Computed values

HSE06 predicts that Pb2FeNbO6 (space group Fm-3m, No. 225) (+2.4% [110] uniaxial strain) (remark: not the ground state) has a V/N of 13 Å³/atom.

PET-MAD-S 1.6+D3(BJ) (machine-learned potential) predicts that ordered Ge1.5Si1.5N4 (space group R3, No. 146) ((0001) plane strained biaxially by +0.75%) has a V/N of 10 Å³/atom.

In experiments on unstrained CrSi (P213), the volume is 12.33 Å³/atom (diffraction). PBEsol gives FeSi-type chromium monosilicide ((111) plane strained biaxially by +1.5%) a V/N of 12 Å³/atom.

PBEsol gives VCoGe (space group Pnma, No. 62) ((001) plane strained biaxially by -0.8%) a V/N of 12 Å³/atom.